Computed values

Crystal & Space group & System & Theory & Remark & ω$_{max}$(Γ) [1/cm] & expt. \\
\hline
AlGa3Se4Te2 & Cm & - & DFT-PBEsol & without LO-TO splitting & 385 & - \\
EuZnSi & P6$_3$/mmc & - & DFT-r2SCAN & without LO-TO splitting & 316 & - \\
Hf3As4 & I-43d & - & DFT-r2SCAN & without LO-TO splitting & 211 & - \\
Au$_2$P$_2$Se$_3$O & Cm & - & HSE06+D3(BJ) & without LO-TO splitting & 986 & - \\
Mg$_6$TiO$_8$ & Fm$\bar{3}$m & +1.5% axial strain in the [001] direction & DFT-PBEsol & without LO-TO splitting & 648 & - \\
ScZnIn$_2$ & P4/mmm & - & PET-OMat-S (machine-learned potential) & without LO-TO splitting & 221 & - \\
Mg$_2$BiSbO$_6$ & R$\bar{3}$ & - & r2SCAN+D3(BJ) & without LO-TO splitting & 672 & - \\
MnVCo$_6$Si$_4$ & C2/m & at the lattice parameters of MnVCo$_6$Ga$_4$ & DFT-PBEsol & without LO-TO splitting & 333 & - \\
Ba$_4$Zr$_3$PbO$_{12}$ & Im$\bar{3}$m & +0.8% axial strain in the [111] direction & DFT-PBEsol & without LO-TO splitting & 755 & - \\
Sc$_2$Ni$_2$Sn & Immm & - & DFT-PBEsol & without LO-TO splitting & 260 & - \\
BVO$_4$ & I4$_1$/amd & - & DFT-PBEsol & without LO-TO splitting & 1017 & - \\
Lu$_2$BiSbO$_8$ & C2 & - & DFT-r2SCAN & without LO-TO splitting & 705 & - \\
TaSiSb & P4/nmm & - & MACE-MPA-0 (machine-learned potential) & without LO-TO splitting & 316 & - \\
NaMoCl6 & R-3 & +2% uniaxial strain along [0001] & DFT-r2SCAN & without LO-TO splitting & 360 & - \\
In2AlBi3 & Cm, no. 8 & at the lattice parameters of In2AlSb3 & DFT-r2SCAN & without LO-TO splitting & 230 & - \\
K2Ca2BiAs & P4mm & +1.5% biaxial strain in the (001) plane & DFT-PBEsol & without LO-TO splitting & 203 & - \\
In$_2$AlP$_2$As & I$\bar{4}$m2 & 3 GPa & DFT-PBEsol & without LO-TO splitting & 422 & - \\
Mg2CdN2 & C2/m & - & DFT-PBEsol & without LO-TO splitting & 624 & - \\
CdAs$_2$ & I4$_1$22 & +1.6% axial strain in the [001] direction & PET-OMAD-S (machine-learned potential) & without LO-TO splitting & 245 & - \\
LaRh$_2$NiB & P4/mmm & - & DFT-PBEsol & without LO-TO splitting & 497 & - \\
KLaSrF6 & P3 & - & DFT-r2SCAN & doubtful; without LO-TO splitting & 403 & - \\
CaMgAu$_2$ & P4/mmm & - & PET-OMat-S (machine-learned potential) & without LO-TO splitting & 223 & - \\
LaCoH$_6$ & R$\bar{3}$m & under biaxial strain of -1.5% in the (0001) plane, other dimensions fixed & DFT-r2SCAN & without LO-TO splitting & 1993 & - \\
MgO & - & +1.5% axial strain in the [111] direction & DFT-PBEsol & without LO-TO splitting & 376 & unstrained MgO (rocksalt, Fm-3m): highest zone-centre phonon 396 cm⁻¹ (single crystal, 300 K, infrared spectroscopic ellipsometry) \\
GaAlAsSb & Pmm2 & 3 GPa & DFT-r2SCAN & without LO-TO splitting & 366 & - \\
AuNi$_2$Zn & I$\bar{4}$m2 & - & DFT-r2SCAN & without LO-TO splitting & 229 & - \\
α-SnS & Pnma & at 1 GPa & DFT-PBEsol & without LO-TO splitting & 276 & - \\
Bi$_2$Te$_2$O$_7$ & C2/m & -1% axial strain in the [100] direction & DFT-PBEsol & without LO-TO splitting & 677 & - \\
LiAg$_2$SbS$_4$ & I$\bar{4}$ & +1% strain along [110], no Poisson relaxation & DFT-PBEsol & without LO-TO splitting & 359 & - \\
TiNH & F-43m & +4.5% shear strain between [001] and [110] & HSE03 & without LO-TO splitting & 1255 & - \\
PdSnTe4 & C2/m & - & vdW-DF2 & without LO-TO splitting & 152 & - \\
Ir$_3$Si & P4/mmm & - & DFT-HSE06 & without LO-TO splitting & 414 & - \\